DFT results

| Crystal | Symmetry | System | Method | Remark | Result | experiment |
|---|---|---|---|---|---|---|
| Fe3PO7 | R3m | fixed Ni3PO7 cell | DFT-r2SCAN | - | mean distance to the nearest neighbour 1.687 Å; mean distance from the Fe site to its 5 nearest neighbours 1.901 Å | - |
| ZrPdCuTl | F-43m | - | OFR2 | - | density of states within about 0.2 eV of the Fermi level 0.380 states/eV per atom; mean Fermi velocity 5.032 10⁵ m/s | - |
| TaSn2Pt2S10 | C2/m | - | SCAN+rVV10 | - | density of states within about 0.4 eV of the Fermi level 0.269 states/eV per atom | - |
| MnBiO3 | R3 | - | r²SCAN+rVV10 | not the ground state | net magnetic moment 0.20 μB/atom | MnBiO3 (monoclinic perovskite, C2/c): saturation moment per atom = 0.78 μB (ceramic, 5 K, magnetization) |
| Fe3TiHfSb2 | R3m | fixed HfTiFe3As2 cell | DFT-PBEsol | - | onset of strong absorption (10 per μm) 1.115 eV; reflectance at 589 nm 53.26 %; refractive index at 589 nm 4.611; extinction coefficient at 589 nm 2.825; refractive index at 193 nm 1.950; extinction coefficient at 193 nm 2.239 | - |
| Mo3Ti2 | R-3m | - | MACE-MPA-0 (machine-learned potential) | - | formation energy -0.16 eV/atom | - |
| NbWC2 | Pmm2 | - | WC | - | density of states within about 0.4 eV of the Fermi level 0.529 states/eV per atom | - |
| Mg2CuGaSe4 | I-4 | at 2 GPa | DFT-HSE06 | - | calculated band gap 2.39 eV | - |
| VCoSc2O6 | R3 | - | DFT-r2SCAN | - | density 4.574 g/cm³; mean distance to the nearest neighbour 1.967 Å; lattice constant a 5.171 Å; lattice constant c 13.91 Å; mean distance from the Co site to its 6 nearest neighbours 2.112 Å | - |
| Zn3Mg2S2Se3 | Imm2 | - | DFT-PBEsol | - | volume 22.4 Å³/atom | - |
| K2LiAg3V2O8 | P-4 | -1% biaxial strain in the (001) plane | DFT-PBEsol | - | mean electron effective mass 0.84 m_e | - |
| CuCs2F4 | I4/mmm | - | DFT-r2SCAN | - | formation energy -2.53 eV/atom | - |